Calculated properties

RuMg2Nd2 (#139) by PBE → ΔH_f -0.11 eV/atom
Cu2O(SO4) (C2/m) by r2SCAN+rVV10 → ΔH_f -1.12 eV/atom; vs experiment: formation enthalpy = -917 kJ/mol (powder, 298.15 K, HCl solution calorimetry)
Cu3Na5O6 (#5) by r2SCAN → ΔH_f -1.18 eV/atom
Au2AgKSe2 (#15) by HSE06 → ΔH_f -0.52 eV/atom
NiVO6H6 (#146) by r2SCAN+U+rVV10 → ΔH_f -1.38 eV/atom
Cu9Li5S9 (#160) by PBEsol → ΔH_f -0.54 eV/atom
palladium dichloride (#87) by PBE → ΔH_f -0.54 eV/atom; vs experiment: PdCl2 (phase not stated): formation enthalpy = -173.18 kJ/mol, or -0.59828 eV/atom (298 K)
vacancy-ordered double perovskite rubidium hexabromotellurate by r2SCAN+rVV10 → ΔH_f -1.19 eV/atom
NbScN2 (#160) by r2SCAN → ΔH_f -1.76 eV/atom
cubic zinc telluride by r2SCAN → ΔH_f -0.57 eV/atom; vs experiment: formation enthalpy = -120 kJ/mol, or -0.624 eV/atom (zincblende (B3), 298 K)
Cs3BP2 (#15) by r2SCAN+rVV10 → ΔH_f -0.59 eV/atom
FeSr4Se5 (#12) by r2SCAN → ΔH_f -1.89 eV/atom
TiFe2Si (#123) by r2SCAN → ΔH_f -0.41 eV/atom
Ca7Mn3F20 (P2/m) by r2SCAN+U → ΔH_f -3.85 eV/atom
BeCo2Hf (#225) by r2SCAN → ΔH_f -0.19 eV/atom
Ni3Ba2N2 (#64) by r2SCAN → ΔH_f -0.49 eV/atom
Pt2Y3 (#148) by r2SCAN → ΔH_f -1.13 eV/atom
Mn2Cu3O3F3 (#1) by r2SCAN → ΔH_f -1.63 eV/atom
FeGeO3(OH) (P21) by r2SCAN+U → ΔH_f -1.60 eV/atom
TiCrN2 (#166) by PBE → ΔH_f -1.07 eV/atom
NaCu3S3 (P-6m2), no spin by r2SCAN → ΔH_f -0.45 eV/atom
PtNaAs (#63) by r2SCAN → ΔH_f -0.57 eV/atom
PtPdF6 (#163) by PBE → ΔH_f -1.28 eV/atom
EuCs4Si2Te6 (#162) by PBE → ΔH_f -0.87 eV/atom